[PBEsol] Sn2SiGe3 (11-20) surface (space group P3m1), d_slab = 6.3 Å, hydrogen termination: calculated smallest direct gap = 1.361 eV
[HSE06@PBE] PbSn2O3 (space group P21/m), sheet, 1 layer: calculated smallest direct gap = 3.574 eV
[PBE] corundum-type indium oxide: calculated smallest direct gap = 1.251 eV; vs lab value: In2O3 (bixbyite, Ia-3): optical gap 3.71 eV
[HSE03] zirconium titanate (100) surface (space group I-4m2), 7.8 Å thin film: calculated smallest direct gap = 4.614 eV; vs lab value: bulk ZrTiO4 (alloy, Pbcn): band gap 3.65 eV (diffuse reflectance at room temperature)
[HSE03] HgMg3S3Se (space group P3m1), (11-20) surface, 10.3 Å film: calculated smallest direct gap = 2.563 eV
[PBE] GaAlO3 (space group R3c), (11-20) surface, 7.3 Å film: calculated smallest direct gap = 2.273 eV; vs lab value: GaAlO3 (alloy, R-3c): band gap 6.45 eV (film, XPS energy-loss onset)
[HSE06] Pb2SnSSe2 (space group P3m1): calculated smallest direct gap = 0.570 eV
[HSE06] anatase TiO2 (space group I41/amd), (110) surface, 4.0 Å film: calculated smallest direct gap = 3.439 eV; vs lab value: bulk TiO2 (anatase, I41/amd): smallest direct gap 3.5 eV
[PBEsol] beta-Ga2O3 (space group C2/m), (100) surface, 6.1 Å film: calculated smallest direct gap = 1.921 eV; vs lab value: bulk Ga2O3 (β, C2/m): smallest direct gap 4.9 eV (ARPES)
[PBE] In2GaAlN4 (11-20) surface (space group P3m1), 6.7 Å thin film: calculated smallest direct gap = 0.987 eV
[HSE06] Mg2ZnO3 (10-10) surface (space group P-3m1), 10.4 Å thin film: calculated smallest direct gap = 1.193 eV
[PBE0+D3(BJ)] Na3Ag2Cl5 (010) surface (space group Immm), 8.3 Å thin film: calculated smallest direct gap = 4.340 eV
[PBE] coloradoite (mercury telluride), (110) face, 14.1 Å thin film: calculated smallest direct gap = 0.263 eV; vs lab value: bulk HgTe (F-43m): band gap 0.0 eV (300 K)
[PBEsol] Al3P2As (100) surface (space group Imm2), 3.9 Å thin film: calculated smallest direct gap = 2.238 eV
[PBE] In3NPAs (space group Cm), (010) surface, 4.0 Å film: calculated smallest direct gap = 1.762 eV
[HSE06] boron arsenide (space group P63/mmc), two-dimensional structure, number of layers: 1: calculated smallest direct gap = 1.194 eV; vs lab value: bulk BAs (F-43m): smallest direct gap 4.12 eV (298 K, ellipsometry)
[PBE] AlB3N4 (space group P3m1): calculated smallest direct gap = 4.979 eV
[PBEsol] MgZnO2 (11-20) surface (space group R3m), 4.8 Å thin film: calculated smallest direct gap = 2.033 eV; vs lab value: MgZnO2 (alloy, P63mc): band gap 4.5 eV (film)
[r2SCAN+rVV10] HfO2 (space group P42/nmc): calculated smallest direct gap = 5.258 eV; vs lab value: HfO2 (phase not stated): smallest direct gap 5.9 eV
[PBE0@PBE] beta-gallium nitride (110) surface, 6.4 Å thin film: calculated smallest direct gap = 3.412 eV; vs lab value: bulk GaN (zincblende, F-43m): band gap 3.28 eV
[HSE06@PBE] Al2PSb (010) surface (space group Cm), 10.4 Å thin film: calculated smallest direct gap = 1.492 eV
[PBE+D3(BJ)] BiSbSeTe2 (space group R3m), two-dimensional structure, 2L: calculated smallest direct gap = 0.476 eV
[PBEsol] Cd4S2SeTe (space group Cm): calculated smallest direct gap = 0.380 eV
[PBE0@PBE] Ge2Si3 (space group C2/m): calculated smallest direct gap = 1.827 eV
[HSE06] alpha-germanium selenide, two-dimensional structure, 3L: calculated smallest direct gap = 1.421 eV; vs lab value: GeSe (Pnma): smallest direct gap 1.52 eV (nanostructure, 4 layers, diffuse reflectance)
[HSE06] GeTiO3 (space group R-3), sheet, 2 layers: calculated smallest direct gap = 2.743 eV
[HSE03] lithium arsenide (110) surface (space group Fm-3m), 15.2 Å thin film: calculated smallest direct gap = 1.588 eV
[HSE06@PBE] magnesium germanium nitride (11-20) surface (space group P3m1), 6.4 Å thin film: calculated smallest direct gap = 2.332 eV; vs lab value: MgGeN2 (Pna21): band gap 4.28 eV (film, optical transmittance)
[HSEsol] Bi4S3Te3 (space group Cm), two-dimensional structure, 2L: calculated smallest direct gap = 0.698 eV; vs lab value: bulk Bi2Te1.5S1.5 (alloy, R-3m): band gap 0.2 eV (ARPES at 10-80 K)
[HSE06@PBE] sodium tetrathiostannate (001) surface (space group P-421c), 14.0 Å thin film: calculated smallest direct gap = 3.001 eV
[HSE06@PBE] β-Y2Si2O7 (space group C2/m): calculated smallest direct gap = 6.572 eV
[GLLB-SC] HfSiC2 (11-20) surface (space group R3m), 6.6 Å thin film: calculated smallest direct gap = 2.053 eV